With r2SCAN, we obtain for monoclinic Sr₂B₂O₅ (distrontium diborate) [P2₁/c] an enthalpy of formation of -3.03 eV per atom.
With r2SCAN, we obtain for monoclinic Fe₄Rh₃ [C2/m] an enthalpy of formation of -0.12 eV per atom.
Calculations on triclinic K₇LiCa₈Bi₈Cl₄₈ [P1] with HSEsol yield an enthalpy of formation of -1.82 eV per atom.
With r2SCAN, we obtain for triclinic CaAg₇Cd₄Ge₄S₁₆ [P1] an enthalpy of formation of -0.52 eV per atom.
Calculations on orthorhombic perovskite calcium manganate with r2SCAN+U yield an enthalpy of formation of -2.54 eV per atom. In experiments on it, the formation enthalpy is -1238 kJ/mol (powder).
With r2SCAN+rVV10, we obtain for tetragonal Y₅Rh₂Bi [I4/mcm] an enthalpy of formation of -0.76 eV per atom.
With r2SCAN+rVV10, we obtain for tetragonal KInSe₂ [I4/mcm] an enthalpy of formation of -1.11 eV per atom.
Calculations on AlTaO4 [C2/m] with HSEsol yield an enthalpy of formation of -3.13 eV per atom.
With r2SCAN, we obtain for tetragonal Mn₅B₃ [I4/mcm] an enthalpy of formation of -0.31 eV per atom.
With r2SCAN, we obtain for trigonal NaIr₂O₆ [P3̄1m] an enthalpy of formation of -0.95 eV per atom.
With r2SCAN, we obtain for cubic Li₄Sn₃O₈ [P4₁32] an enthalpy of formation of -1.97 eV per atom.
Calculations on y-YDS with r2SCAN+rVV10 yield an enthalpy of formation of -3.55 eV per atom.
Calculations on monoclinic La₂₄In₇BO₄₈ [Cm] with r2SCANh yield an enthalpy of formation of -3.25 eV per atom.
With r2SCAN, we obtain for cubic CeB₆ (cerium hexaboride) [Pm3̄m] an enthalpy of formation of -0.58 eV per atom. When it is measured, the formation enthalpy is -81 kcal/mol, or -0.502 eV/atom (298 K).
With r2SCAN, we obtain for rhombohedral Zr₃₅Ti₃₆IrAl₃₆ [R3̄m] an enthalpy of formation of -0.37 eV per atom.
Calculations on hexagonal Zr₆GaTe₂ [P6̄2m] with r2SCAN yield an enthalpy of formation of -0.69 eV per atom.
Calculations on tetragonal PdCuZn₃ [I4mm] with r2SCAN yield an enthalpy of formation of -0.28 eV per atom.
Calculations on CaHf7O15 [P1] with r2SCAN yield an enthalpy of formation of -3.71 eV per atom.
Calculations on orthorhombic Ce₃Os₂Ge₇ [Cmmm] with r2SCAN yield an enthalpy of formation of -0.58 eV per atom.
With r2SCAN+rVV10, we obtain for monoclinic AgInSeS [Cc] an enthalpy of formation of -0.53 eV per atom.
Calculations on ThTiSi3 [P63/mmc] with r2SCAN yield an enthalpy of formation of -0.71 eV per atom.
With r2SCAN, we obtain for orthorhombic Ca₂SnS₄ [Cmmm] an enthalpy of formation of -1.60 eV per atom.
With r2SCAN, we obtain for La3Ni3Sn [P63/m] an enthalpy of formation of -0.47 eV per atom.
With HSE06+D3, we obtain for Cu3NbTe2S2 [Cmm2] an enthalpy of formation of -0.46 eV per atom.
With r2SCAN, we obtain for tetragonal Zr₈Ge₇MoO₃₂ [I4̄] an enthalpy of formation of -2.79 eV per atom.
With r2SCAN, we obtain for CuAu2 [I4/mmm] an enthalpy of formation of -0.05 eV per atom.
With r2SCAN+rVV10, we obtain for orthorhombic Na₂BaHgSb₂ [Pmc2₁] an enthalpy of formation of -0.72 eV per atom.
With r2SCAN, we obtain for orthorhombic CsPdAs [Immm] an enthalpy of formation of -0.38 eV per atom.
Calculations on tetragonal AgCu₂SbSe₄ [I4̄2m] with HSE06 yield an enthalpy of formation of -0.26 eV per atom.
With r2SCAN+rVV10, we obtain for monoclinic Rb₂(SeH)I [P2₁/m] an enthalpy of formation of -1.18 eV per atom.
Calculations on Ho2Co2Ga [Immm] with r2SCAN yield an enthalpy of formation of -0.36 eV per atom.
Calculations on pyrochlore manganese pyroantimonate with r2SCAN yield an enthalpy of formation of -1.68 eV per atom.